DFT results

orthorhombic SnTiO4 (space group Pnc2) was studied in r2SCAN (remark: without LO-TO splitting), where its highest phonon wavenumber at q = 0 (without LO–TO splitting) equals 795 1/cm. WMoO6 (space group Pc) was studied in r²SCAN+rVV10 (remark: without LO-TO splitting), where its highest phonon wavenumber at q = 0 (without LO–TO splitting) equals 1042 1/cm. Within r2SCAN, triclinic Li3ScB2O6 (space group P1) (remark: without LO-TO splitting) is found to have a highest phonon wavenumber at q = 0 (without LO–TO splitting) of 1256 1/cm. wurtzite LiF (space group P63mc) was studied in r2SCAN (remark: without LO-TO splitting), where its highest phonon wavenumber at q = 0 (without LO–TO splitting) equals 547 1/cm. In the lab, LiF (Fm-3m) shows a highest zone-centre phonon of 305.2 cm⁻¹. tetragonal Sc2Ba3O5S (space group P4/mmm) was studied in r2SCAN (remark: without LO-TO splitting), where its highest phonon wavenumber at q = 0 (without LO–TO splitting) equals 715 1/cm. Within HSE06, monoclinic BiRbO2 (space group C2/c) (remark: without LO-TO splitting) is found to have a highest phonon wavenumber at q = 0 (without LO–TO splitting) of 575 1/cm. Within HSE06, NaBiTi2O6 (space group R3) (remark: without LO-TO splitting) is found to have a highest phonon wavenumber at q = 0 (without LO–TO splitting) of 841 1/cm. monoclinic BeK2B2O5 (space group C2) was studied in r2SCAN (remark: without LO-TO splitting), where its highest phonon wavenumber at q = 0 (without LO–TO splitting) equals 1379 1/cm. cubic Sc2Cr3O12 (scandium(III) chromate) (space group Ia-3d) was studied in r2SCAN (remark: without LO-TO splitting), where its highest phonon wavenumber at q = 0 (without LO–TO splitting) equals 1038 1/cm. triclinic Ca2Li3Cl7 (space group P-1) was studied in r²SCAN+rVV10 (remark: without LO-TO splitting), where its highest phonon wavenumber at q = 0 (without LO–TO splitting) equals 337 1/cm. Within r2SCAN, rhombohedral ZnLiSi2P (space group R3m) (remark: without LO-TO splitting) is found to have a highest phonon wavenumber at q = 0 (without LO–TO splitting) of 513 1/cm. tetragonal AcTlTe2 (space group I41/amd) was studied in r²SCAN+rVV10 (remark: without LO-TO splitting), where its highest phonon wavenumber at q = 0 (without LO–TO splitting) equals 109 1/cm. Within r²SCAN+rVV10, hexagonal Li2SO4 (dilithium sulfate) (space group P63/m) (remark: without LO-TO splitting) is found to have a highest phonon wavenumber at q = 0 (without LO–TO splitting) of 1195 1/cm. As measured, Li2SO4 (P21/c) has a highest zone-centre phonon of 1194 cm⁻¹ (Raman). orthorhombic WNbTlO6 (space group Ima2) was studied in r2SCAN (remark: without LO-TO splitting), where its highest phonon wavenumber at q = 0 (without LO–TO splitting) equals 975 1/cm. monoclinic MgP2O6 (magnesium metaphosphate) (space group C2) was studied in r2SCAN (remark: without LO-TO splitting), where its highest phonon wavenumber at q = 0 (without LO–TO splitting) equals 1271 1/cm. Within r2SCAN, monoclinic KNO (space group C2/c) (remark: without LO-TO splitting) is found to have a highest phonon wavenumber at q = 0 (without LO–TO splitting) of 1343 1/cm. Within r2SCAN, orthorhombic AlMgKF6 (space group Imma) (remark: without LO-TO splitting) is found to have a highest phonon wavenumber at q = 0 (without LO–TO splitting) of 652 1/cm. monoclinic RhAuS2 (space group C2/m) was studied in r2SCAN (remark: without LO-TO splitting), where its highest phonon wavenumber at q = 0 (without LO–TO splitting) equals 391 1/cm. orthorhombic CuYBaTe3 (space group Cmcm) was studied in r²SCAN+rVV10 (remark: without LO-TO splitting), where its highest phonon wavenumber at q = 0 (without LO–TO splitting) equals 177 1/cm. tetragonal BiYO2Se (space group I4mm) was studied in r2SCAN (remark: without LO-TO splitting), where its highest phonon wavenumber at q = 0 (without LO–TO splitting) equals 492 1/cm. Within r2SCAN, Rb2SrHfO4 (space group I-4) (remark: without LO-TO splitting) is found to have a highest phonon wavenumber at q = 0 (without LO–TO splitting) of 727 1/cm. Within r2SCAN, rhombohedral CaSb2S4 (space group R-3m) (remark: without LO-TO splitting) is found to have a highest phonon wavenumber at q = 0 (without LO–TO splitting) of 290 1/cm. monoclinic Sr(SCN)2 (strontium thiocyanate) (space group C2/m) was studied in r2SCAN (remark: without LO-TO splitting), where its highest phonon wavenumber at q = 0 (without LO–TO splitting) equals 2104 1/cm. monoclinic Tl2I3Br (space group C2/m) was studied in r²SCAN+rVV10 (remark: without LO-TO splitting), where its highest phonon wavenumber at q = 0 (without LO–TO splitting) equals 148 1/cm. Within r2SCAN, scheelite-type hafnium(IV) silicate (space group I41/a) (remark: without LO-TO splitting) is found to have a highest phonon wavenumber at q = 0 (without LO–TO splitting) of 900 1/cm. Experimentally, HfSiO4 (I41/amd) has a highest zone-centre phonon of 1022 cm⁻¹ (powder, Raman spectroscopy). BiBr2F (space group Cmcm) was studied in r²SCAN+rVV10 (remark: without LO-TO splitting), where its highest phonon wavenumber at q = 0 (without LO–TO splitting) equals 382 1/cm. orthorhombic TiHo2O5 (space group Pnma) was studied in r2SCAN (remark: without LO-TO splitting), where its highest phonon wavenumber at q = 0 (without LO–TO splitting) equals 864 1/cm. orthorhombic NbKTeO6 (space group Pnma) was studied in r2SCAN (remark: without LO-TO splitting), where its highest phonon wavenumber at q = 0 (without LO–TO splitting) equals 917 1/cm. Sr(N3)2 (space group Fddd) was studied in r2SCAN (remark: without LO-TO splitting), where its highest phonon wavenumber at q = 0 (without LO–TO splitting) equals 2182 1/cm. Within PBEsol, tetragonal Li2B4O7 (LB4) (space group I41cd) (remark: without LO-TO splitting) is found to have a highest phonon wavenumber at q = 0 (without LO–TO splitting) of 1480 1/cm. Experimentally, it has a highest zone-centre phonon of 1428 cm⁻¹ (Raman scattering). PtZrSe4 (space group P-3m1) was studied in r²SCAN+rVV10 (remark: without LO-TO splitting), where its highest phonon wavenumber at q = 0 (without LO–TO splitting) equals 265 1/cm. Within r2SCAN, tetragonal CoBaNaH6 (space group P4/nmm) (remark: without LO-TO splitting) is found to have a highest phonon wavenumber at q = 0 (without LO–TO splitting) of 1892 1/cm.